CdI2-type HfSe2, +1.6% uniaxial strain along [11-20], other dimensions held; PET-MAD-S 1.6+D3(BJ) (machine-learned potential) (remark: without LO-TO splitting); highest zone-center phonon frequency 226 cm⁻¹
SiGe (P3m1), +1% uniaxial strain along [0001]; Tersoff (force field) (remark: without LO-TO splitting); highest zone-center phonon frequency 501 cm⁻¹ [experiment: Si0.5Ge0.5 (diamond-type random alloy, Fd-3m): highest zone-centre phonon 490 cm⁻¹ (film, 300 K, Raman scattering)]